Compound & Symmetry & Case & Method & Remark & Result & measured \\
\hline
Ni3Sn4 & C2/m & - & AM05 & - & D(E) averaged from about 0.2 eV below to about 0.2 eV above E_F 0.402 states/eV per atom & - \\
LaRh2As2 & P4/nmm & - & DFT (LDA) & - & D(E) averaged from about 0.2 eV below to about 0.2 eV above E_F 0.689 states/eV per atom & - \\
VSnSe4 & P-3m1 & under biaxial strain of +2.25% in the (0001) plane & DFT (LDA) & - & D(E) averaged from about 0.2 eV below to about 0.2 eV above E_F 0.547 states/eV per atom; spin polarisation in the vicinity of the Fermi level 72.29 %; maximum site-projected spin moment 1.248 Bohr magnetons & - \\
Co4GeP & P-6m2 & - & DFT-PBE & doubtful & D(E) averaged from about 0.2 eV below to about 0.2 eV above E_F 0.883 states/eV per atom & - \\
W4Mo & R-3m & +2% biaxial strain in the (0001) plane & DFT-PBEsol & - & D(E) averaged from about 0.2 eV below to about 0.2 eV above E_F 0.468 states/eV per atom; E_strained − E_unstrained 20.07 meV/atom; direction-averaged in-plane stress σ_ip (positive for tension) 10.10 GPa & - \\
Sn2VSe3Te3 & P3m1 & - & DFT (LDA) & - & D(E) averaged from about 0.2 eV below to about 0.2 eV above E_F 0.868 states/eV per atom; maximum site-projected spin moment 0.001 Bohr magnetons; spin polarisation in the vicinity of the Fermi level 42.83 % & - \\
K2Mg3Ga3 & R3m & [11-20]–[1-100] shear strain: +3.38% & DFT-PBEsol & - & D(E) averaged from about 0.2 eV below to about 0.2 eV above E_F 0.317 states/eV per atom; E_strained − E_unstrained 0.907 meV/atom; shear stress 0.352 GPa & - \\
YIr2 & Fd-3m & using the YAl2 cell parameters & DFT-r2SCAN & - & D(E) averaged from about 0.2 eV below to about 0.2 eV above E_F 0.664 states/eV per atom & - \\
L10 FeNi & - & - & PW91 & - & D(E) averaged from about 0.2 eV below to about 0.2 eV above E_F 0.617 states/eV per atom; Fermi velocity averaged over the Fermi surface 4.671 10⁵ m/s; spin polarisation in the vicinity of the Fermi level -30.52 %; maximum site-projected spin moment 2.582 Bohr magnetons & Fe0.5Ni0.5 (alloy, Fm-3m): ordered moment = 2.6 μB (for Fe, neutron diffraction and magnetometry) \\
TaNb3VN5 & Cm & - & DFT-r2SCAN & - & D(E) averaged from about 0.2 eV below to about 0.2 eV above E_F 0.093 states/eV per atom & - \\
InBNP & P3m1 & - & DFT (LDA) & - & D(E) averaged from about 0.2 eV below to about 0.2 eV above E_F 0.205 states/eV per atom; Fermi velocity averaged over the Fermi surface 10.29 10⁵ m/s & - \\
HfZr2Ti2N5 & I4/mmm & +1.2% biaxial strain in the (110) plane & revPBE & - & D(E) averaged from about 0.2 eV below to about 0.2 eV above E_F 0.415 states/eV per atom & - \\
BiSbO2Te2 & Cmmm & at 3 GPa & DFT-PBE & - & D(E) averaged from about 0.2 eV below to about 0.2 eV above E_F 0.340 states/eV per atom & - \\
Na2AgF4 & Cmmm & - & DFT-PBE & doubtful: the average over energy may be far from the value at the Fermi level itself, and can even change the other way & D(E) averaged from about 0.2 eV below to about 0.2 eV above E_F 0.687 states/eV per atom & - \\
InGaPSb & P3m1 & - & DFT-PBEsol & - & D(E) averaged from about 0.2 eV below to about 0.2 eV above E_F 0.163 states/eV per atom; Fermi velocity averaged over the Fermi surface 3.367 10⁵ m/s & - \\
Ni3Cu3Al2 & R-3m & using the Ni3Cu3Sn2 cell parameters & DFT-PBE & - & D(E) averaged from about 0.2 eV below to about 0.2 eV above E_F 0.573 states/eV per atom & - \\
La2Au4AgAl & R-3m & - & DFT-PBE & - & D(E) averaged from about 0.2 eV below to about 0.2 eV above E_F 0.503 states/eV per atom & - \\
TaInSe2 & P-6m2 & - & DFT (LDA) & - & D(E) averaged from about 0.2 eV below to about 0.2 eV above E_F 0.386 states/eV per atom; Fermi velocity averaged over the Fermi surface 4.444 10⁵ m/s & - \\
Ta2NbN3 & P-6 & - & DFT-PBE & doubtful & D(E) averaged from about 0.2 eV below to about 0.2 eV above E_F 0.103 states/eV per atom & - \\
CuIn & R-3m & - & optB88-vdW & - & D(E) averaged from about 0.2 eV below to about 0.2 eV above E_F 0.360 states/eV per atom; Fermi velocity averaged over the Fermi surface 12.10 10⁵ m/s & - \\
Cu2AsCl & P3m1 & under biaxial strain of +2% in the (0001) plane & revPBE & - & D(E) averaged from about 0.2 eV below to about 0.2 eV above E_F 0.413 states/eV per atom; Fermi velocity averaged over the Fermi surface 4.624 10⁵ m/s & - \\
α-MnSe & Fm-3m & - & LDA (VWN) & not the ground state & D(E) averaged from about 0.2 eV below to about 0.2 eV above E_F 0.596 states/eV per atom; Fermi velocity averaged over the Fermi surface 5.066 10⁵ m/s; spin polarisation in the vicinity of the Fermi level -17.45 %; maximum site-projected spin moment 4.014 Bohr magnetons & - \\
ZrTiNi2Si4 & Pm & under biaxial strain of +1.5% in the (010) plane & rSCAN & - & D(E) averaged from about 0.2 eV below to about 0.2 eV above E_F 0.304 states/eV per atom & - \\
rock salt ZrN & - & - & DFT-PBEsol & - & D(E) averaged from about 0.2 eV below to about 0.2 eV above E_F 0.327 states/eV per atom; Fermi velocity averaged over the Fermi surface 10.32 10⁵ m/s; arithmetic mean of the Voigt and Reuss shear moduli 163.5 GPa; VRH Young's modulus 408.6 GPa; elastic stiffness coefficient c11 596.9 GPa; elastic stiffness coefficient c12 109.1 GPa & shear modulus = 157 GPa (cubic rocksalt), Young's modulus = 510 GPa (fcc), C11 = 471 GPa (rock salt), C12 = 88 GPa (295 K, neutron scattering) \\
Li4CuAsF3 & P6/mmm & - & DFT-PBE & - & D(E) averaged from about 0.2 eV below to about 0.2 eV above E_F 0.448 states/eV per atom & - \\
Mn6RuPd & P-6m2 & under biaxial strain of +1.5% in the (0001) plane & DFT-PBEsol & - & D(E) averaged from about 0.2 eV below to about 0.2 eV above E_F 1.111 states/eV per atom; E_strained − E_unstrained 8.255 meV/atom; direction-averaged in-plane stress σ_ip (positive for tension) 7.277 GPa & - \\
yuanjiangite (AuSn) & - & uniaxial strain ε = -1% along [1-100] & DFT-PBEsol & - & D(E) averaged from about 0.2 eV below to about 0.2 eV above E_F 0.322 states/eV per atom; Fermi velocity averaged over the Fermi surface 11.32 10⁵ m/s; E_strained − E_unstrained 0.275 meV/atom; applied uniaxial stress (σ > 0 for tension) -0.420 GPa & - \\
TaBSn2 & P3m1 & - & rSCAN & - & D(E) averaged from about 0.2 eV below to about 0.2 eV above E_F 0.196 states/eV per atom; Fermi velocity averaged over the Fermi surface 3.111 10⁵ m/s & - \\
CeRu2Si2 & I4/mmm & under biaxial strain of -1% in the (100) plane & DFT-PBE & - & D(E) averaged from about 0.2 eV below to about 0.2 eV above E_F 1.058 states/eV per atom; maximum site-projected spin moment 0.000 Bohr magnetons & - \\
CsCl-type MgSc & - & uniaxial strain ε = +0.8% along [110] & DFT-PBE & - & D(E) averaged from about 0.2 eV below to about 0.2 eV above E_F 1.242 states/eV per atom; Fermi velocity averaged over the Fermi surface 3.169 10⁵ m/s; E_strained − E_unstrained 0.281 meV/atom; applied uniaxial stress (σ > 0 for tension) 0.564 GPa & - \\
delta′-Ti2N & I4_1/amd & - & rev-vdW-DF2 & - & D(E) averaged from about 0.2 eV below to about 0.2 eV above E_F 0.422 states/eV per atom & - \\
BiSe & Fm-3m & - & rSCAN & - & D(E) averaged from about 0.2 eV below to about 0.2 eV above E_F 0.748 states/eV per atom; Fermi velocity averaged over the Fermi surface 9.938 10⁵ m/s & - \\